crystal  symmetry  system  method  remark  result  measured
VCo2Pt  P4/mmm  -  r²SCAN-L  doubtful  atomic volume 12.4 A^3/atom  -
WSnO4  Pnna  +4.5% shear strain between [001] and [100]  DFT (PBEsol)  -  direction-averaged hole mass mh (harmonic mean) 1.352 m_0; energy difference ΔE with respect to the unstrained lattice 2.676 meV per atom; stress in shear 1.402 GPa  -
Ta3W3Ti2  Immm  -  HSE12  -  electronic DOS in a window of about ±0.2 eV centered on the Fermi energy 0.612 states/eV per atom  -
BeCd5S2Te4  P3m1  -  TASK  -  direction-averaged hole mass mh (harmonic mean) 0.387 m_0  -
LuCr2AlO6  R3  on the lattice of ScCr2AlO6  HSEsol  -  calculated VBM–CBM gap 4.26 eV  -
H5NCl2  Imm2  +1.8% shear strain between [010] and [001]  rev-vdW-DF2  -  calculated VBM–CBM gap 5.26 eV  -
Fe2TlS2  I4/mmm  -  r2SCAN meta-GGA  -  unit-cell edge length a 3.656 Å; unit-cell edge length c 13.04 Å; density 7.244 g/cm3; average nearest-neighbor distance 2.397 Å  a = 3.755, c = 13.35 Å (X-ray diffraction)
TiPt3S3Te4Se  Cm  -  HSE06+D3(BJ)  -  electronic DOS in a window of about ±0.4 eV centered on the Fermi energy 0.145 states/eV per atom  -
Zr5Sb4  P6_3/mcm  -3% biaxial strain in the (11-20) plane  r2SCAN meta-GGA  -  electronic DOS in a window of about ±0.4 eV centered on the Fermi energy 0.544 states/eV per atom; mean in-plane stress σ∥ (positive = tensile) -6.336 GPa  -
HfCuSi2  P4/nmm  -  MS2  doubtful: it includes the strain energy of another functional's geometry  enthalpy of formation -0.39 eV per atom  -
Ti2GaC  R3m  +1% uniaxial strain along [1-100]  HISS+SOC  -  calculated VBM–CBM gap 0.00 eV  -
Sc2Ti3N4  P-3m1  -  SevenNet-0 (machine-learned potential)  -  B0 148 GPa  -